r2SCAN+rVV10 predicts that the point defect Mn_Fe in PtIr₂Fe (space group I4̄m2) (1 out of 8) (remark: doubtful: it includes the strain energy of another functional's geometry) has a substitution energy of -0.61 eV. BEEF-vdW gives the neutral point defect Pt_Co in PtCoMn₆ (space group P4/mmm) (32 atoms/cell) (remark: doubtful: the cells may be in different spin or electronic states, so their differences needn't come from the stated change) a density of states within about 0.4 eV of the Fermi level of 0.795 states/eV per atom, a spin polarisation near the Fermi level of -11.94 %, a net spin moment of the cell of 9.237 μB and a largest spin moment on one atom of 2.657 μB. HISS gives the neutral point defect Sb_Au in Ga₂Au₂Sb (space group P6₃/mmc) (30 atoms/cell) a density of states within about 0.4 eV of the Fermi level of 0.293 states/eV per atom. r2SCAN meta-GGA predicts that a (110)-oriented ordered InAs₀.₅Sb₀.₅ surface (space group Pmc2₁) (thickness t = 15.4 Å) has a theoretical smallest direct gap of 0.668 eV. When InAs0.5Sb0.5 (alloy, zinc blende, F-43m) is measured, the band gap is 0.11 eV (film, 5 K, magneto-infrared transmission). DFT (PBEsol) gives a (001)-oriented CaLiSb surface (space group Pnma) (thickness t = 4.1 Å) a share of 589 nm light that the free film absorbs of 4.548 % and a share of 193 nm light that the free film absorbs of 5.273 %. HSE03 predicts that a (101)-oriented La₂Sb surface (space group P4/nmm) (thickness t = 8.2 Å) has a density of states within about 0.2 eV of the Fermi level of 0.998 states/eV per atom. r2SCAN meta-GGA gives Hf substituting for Cr (14-fold site) in Cr (space group Pm-3n) (1 in 32) a density of states within about 0.4 eV of the Fermi level of 0.733 states/eV per atom. HISS predicts that the neutral point defect V_In (site 3 of 3) in AlIn₅As₆ (space group P1̄) (36 atoms/cell) has a density of states within about 0.4 eV of the Fermi level of 0.342 states/eV per atom. DFT (PBEsol) gives a (100) thin film of strontium trisulfide (thickness ≈ 13 Å) an electron affinity of 3.98 eV. DFT (PBEsol) gives a (0001)-oriented Ga₂Mn₂Si surface (space group P3̄m1) (thickness t = 5.0 Å) a largest spin moment on one atom of 2.231 μB. r2SCAN meta-GGA predicts that the point defect In_Sb in Pt₅CaSb (space group P1̄) (1 out of 6) (remark: doubtful: the cells may differ in a second way, such as a distortion that only some of them made, so their differences needn't come from the stated change) has a density of states within about 0.4 eV of the Fermi level of 0.598 states/eV per atom. HSE06 hybrid DFT predicts that Mn substituting for Ca in CaWO4 (space group I41/a) (12.5% Mn) has a lattice constant a of 5.242 Å, a lattice constant c of 11.31 Å, a mean distance from the doped site to its 8 nearest neighbours of 2.392 Å and a change in volume per atom of -1.532 %.